Computed values

orthorhombic Ra<sub>2</sub>BiCuSe<sub>4</sub> (Cmc2<sub>1</sub>) was studied in hybrid DFT (HSE06), where its calculated band-gap energy equals 1.9 eV.
rhombohedral Er<sub>2</sub>Pd<sub>2</sub>Be<sub>15</sub> (R-3m) was studied in a learned potential, on a structure that the potential relaxed and DFT didn't, where its volume of the MLFF-optimized structure without DFT optimization equals 10.87 Å^3/atom, its MLFF formation energy E<sub>form</sub> of the MLFF-optimised structure without DFT re-optimisation equals -0.214 eV atom⁻¹ and its ML-potential decomposition energy (negative if stable, structure relaxed by the potential and not by DFT) equals 101 meV atom⁻¹.
Within DFT (PBE), monoclinic Cd<sub>2</sub>As<sub>3</sub>I (C2/c) is found to have a V/N of 28 Å^3/atom. Experiment gives Cd2As3I (C2/c) a volume of 26.35 Å³/atom (diffraction).
Within DD-r2SCANH with spin-orbit coupling, Rb2HfOF4 (P4/mmm) is found to have a calculated band-gap energy of 9.3 eV.
rhombohedral Sr<sub>5</sub>Re<sub>2</sub>O<sub>12</sub> (R-3) was studied in DFT (r2SCAN), where its formation energy per atom equals -2.6 eV atom⁻¹.
trigonal Sr<sub>2</sub>CdI<sub>6</sub> (P-31m) was studied in r2SCAN+rVV10, where its V/N equals 42 Å^3/atom.
Within DFT (PBE), orthorhombic Cs<sub>2</sub>NaTlAs<sub>2</sub> (Ibam) is found to have a V/N of 36 Å^3/atom.
Within r2SCAN+rVV10 with independent particles and HSE06's gap, where absorption reaches 1 per μm, trigonal Sn<sub>2</sub>Sb<sub>2</sub>Te<sub>5</sub> (P-3m1) (gap: HSE06, wavelength: 589, thickness: 500) is found to have a photon energy at α = 1 × 10⁴ cm⁻¹ of 0.54 eV.
Within DFT (r2SCAN), trigonal Li<sub>7</sub>PbBi (P3m1) (without spin polarization) is found to have a ρ<sub>calc</sub> of 4.60 g cm⁻³, a cohesive energy of 2.26 eV atom⁻¹ and a D(E<sub>F</sub>) of 0.12 per eV per atom.
Within DFT (r2SCAN), a (001) slab of orthorhombic MgOsSi (Pnma) is found to have a work function of 4.0 eV.
Within PBEsol+U+V (U and V by linear response), monoclinic FeP<sub>2</sub>O<sub>4</sub>F<sub>4</sub> (C2) is found to have a highest PBEsol+U+V on-site magnetic moment of 3.41 Bohr magnetons.
TlInSe2 (Cmc21) was studied in rev-vdW-DF2, where its calculated band-gap energy equals 1.0 eV. In the lab, TlInSe2 (I4/mcm) shows a band gap of 1.21 eV (single crystal, indirect).